Simulation summary

According to rev-vdW-DF2, trigonal Ga3B3N4P2 [P3m1] (1.5 GPa) has a density of states within about 0.4 eV of the Fermi energy of 0.249 states/eV per atom.

At the PBEsol+U level, cubic GdPtHgMg [F-43m] shows a density of states within about 0.2 eV of the Fermi energy of 0.583 states/eV per atom, a near-E_F spin polarization of 0.19 % and a largest on-site spin moment of 6.928 μB.

At the PBE level, wurtzite ZnS [P63mc] (-3.6% uniaxial strain along [11-20]) shows a m_e* of 0.18 m₀. As measured, unstrained ZnS (P63mc) has an electron mass of 0.28 m_e (experimental value quoted from Madelung's 1992 compilation).

At the r²SCAN+rVV10 level, hexagonal NbTe2 [P6_3/mmc] shows a cell volume per atom of 27.0 A^3/atom. As measured, NbTe2 (C2/m) has a volume of 26.20 Å³/atom (diffraction).